Computed values

Crystal & Space group & Case & Theory & Remark & Result & experiment \\
\hline
MnS & Cmc21 & uniaxially strained by -1.5% along [100] & LDA & doubtful & harmonic average of the effective mass of holes over crystal directions 6.002 mₑ & - \\
ordered Sn0.5Ge0.5Si2N4 & R3m & - & GFN1-xTB (tight binding) & - & harmonic average of the effective mass of holes over crystal directions 0.793 mₑ; G_VRH 162.4 GPa; VRH Young's modulus 388.2 GPa; elastic constant C11 424.5 GPa; elastic constant C12 94.30 GPa & - \\
YSc2In2N5 & R3m & uniaxially strained by +1.5% along [11-20] & PBEsol & - & harmonic average of the effective mass of holes over crystal directions 0.409 mₑ; ΔE vs. the undeformed cell 2.461 meV per atom; applied uniaxial stress (σ > 0 for tension) 4.338 GPa & - \\
ordered In0.5Ga0.25Al0.25P & I-4 & (100)-plane biaxial strain: +2% & revTPSS & - & harmonic average of the effective mass of holes over crystal directions 0.223 mₑ; ΔE vs. the undeformed cell 5.607 meV per atom; direction-averaged in-plane stress σ_ip (positive for tension) 1.975 GPa & - \\
Sc5InAlN7 & Cm & (001)-plane biaxial strain: -0.8% & PBEsol & - & harmonic average of the effective mass of holes over crystal directions 0.543 mₑ; ΔE vs. the undeformed cell 2.220 meV per atom; direction-averaged in-plane stress σ_ip (positive for tension) -3.853 GPa & - \\
α-Si3N4 & - & - & LDA & - & harmonic average of the effective mass of holes over crystal directions 1.410 mₑ & - \\
B2NP & P-6m2 & pressurized to 4 GPa & PBE+D3(BJ) & - & harmonic average of the effective mass of holes over crystal directions 0.088 mₑ & - \\
Pb3HgS4 & R-3m & - & PBE & - & harmonic average of the effective mass of holes over crystal directions 0.610 mₑ & - \\
ordered Zr0.25Ti0.75O2 & Immm & - & PBE & - & harmonic average of the effective mass of holes over crystal directions 2.304 mₑ & - \\
BaSrTi2O6 & P4/mmm & -1.2% biaxial strain in the (100) plane & PBE & doubtful & harmonic average of the effective mass of holes over crystal directions 1.162 mₑ & - \\
ZnO & F-43m & +3% biaxial strain in the (111) plane, other dimensions held & LDA & - & harmonic average of the effective mass of holes over crystal directions 0.336 mₑ; ΔE vs. the undeformed cell 22.10 meV per atom; direction-averaged in-plane stress σ_ip (positive for tension) 9.658 GPa & unstrained ZnO (wurtzite, P63mc): hole mass = 0.59 m_e (single value) \\
In2AlP2As & P3m1 & - & PBEsol+D3(BJ) & - & harmonic average of the effective mass of holes over crystal directions 0.164 mₑ & - \\
ordered Ge0.5Si0.5C & R3m & - & r2SCAN & - & harmonic average of the effective mass of holes over crystal directions 0.407 mₑ & - \\
2H-WSe2 & - & (0001)-plane biaxial strain: -2% & PBEsol & doubtful & harmonic average of the effective mass of holes over crystal directions 0.962 mₑ & WSe2 (2H (Bernal-stacked) bilayer, P63/mmc): hole mass = 0.38 m_e (few layers, 2 layers, scanning SET compressibility) \\
ordered Ge0.5Si0.5O2 & Cc & - & PBEsol & doubtful & harmonic average of the effective mass of holes over crystal directions 3.507 mₑ & - \\
PbAl2HfO6 & Imm2 & (010)-plane biaxial strain: -2% & PBE & - & harmonic average of the effective mass of holes over crystal directions 1.371 mₑ; ΔE vs. the undeformed cell 8.355 meV per atom; direction-averaged in-plane stress σ_ip (positive for tension) -6.059 GPa & - \\
YGa2AlN4 & Pm & - & PBE & - & harmonic average of the effective mass of holes over crystal directions 1.797 mₑ & - \\
TiSi2C3 & P3m1 & -2.25% biaxial strain in the (0001) plane, other dimensions held & mBJ & - & harmonic average of the effective mass of holes over crystal directions 0.734 mₑ & - \\
Ba2ScNbO6 & Pmm2 & (010)-plane biaxial strain: -1.2% & r2SCAN & - & harmonic average of the effective mass of holes over crystal directions 1.653 mₑ; ΔE vs. the undeformed cell 4.076 meV per atom; direction-averaged in-plane stress σ_ip (positive for tension) -3.613 GPa & - \\
SnGeSiN4 & Pm & (100)-plane biaxial strain: +3% & PBE & - & harmonic average of the effective mass of holes over crystal directions 1.381 mₑ; ΔE vs. the undeformed cell 19.41 meV per atom; direction-averaged in-plane stress σ_ip (positive for tension) 7.801 GPa & - \\
CdF2 & P42/mnm & +2.4% biaxial strain in the (001) plane & PBEsol & doubtful & harmonic average of the effective mass of holes over crystal directions 2.410 mₑ & - \\
RbCaBr2I & Pmma & +1.2% uniaxial strain along [001] & PBE & doubtful & harmonic average of the effective mass of holes over crystal directions 1.056 mₑ & - \\
cubic Ba2BiSbO6 & - & (001)-plane biaxial strain: -1.2% & GLLB-SC & - & harmonic average of the effective mass of holes over crystal directions 0.691 mₑ & - \\
cubic BaTiO3 & - & strained +3.6% in shear between [110] and [001] & PW91 & - & harmonic average of the effective mass of holes over crystal directions 1.171 mₑ; ΔE vs. the undeformed cell 6.653 meV per atom; shear stress 4.511 GPa & - \\
In2GaP3 & P3m1 & uniaxial ε_[0001] = +1.5%, ε_⊥ = 0 & LDA & - & harmonic average of the effective mass of holes over crystal directions 0.119 mₑ & - \\
ordered Mg0.75Zn0.25Te0.875Se0.125 & Imm2 & (001)-plane biaxial strain: -2.25% & LDA & - & harmonic average of the effective mass of holes over crystal directions 0.430 mₑ & - \\
TiSnPt2S8 & C2/m & - & PBEsol & doubtful & harmonic average of the effective mass of holes over crystal directions 0.850 mₑ & - \\
ZrTiSeS3O2 & - & two-dimensional crystal & LDA & - & harmonic average of the effective mass of holes over crystal directions 0.277 mₑ & - \\
BaSnN2C2S2Cl2 & Pm & (001)-plane biaxial strain: -0.8% & PBEsol & doubtful & harmonic average of the effective mass of holes over crystal directions 0.914 mₑ & - \\
ordered AlP0.5As0.5 & P3m1 & strained +3.6% in shear between [1-100] and [0001] & PBEsol & - & harmonic average of the effective mass of holes over crystal directions 0.327 mₑ; ΔE vs. the undeformed cell 2.894 meV per atom; shear stress 1.186 GPa & - \\
Pb2MgBr6 & P-3m1 & - & PBEsol & - & harmonic average of the effective mass of holes over crystal directions 1.599 mₑ & - \\
Nb2S5 & C2 & - & PBE & doubtful & harmonic average of the effective mass of holes over crystal directions 0.976 mₑ & - \\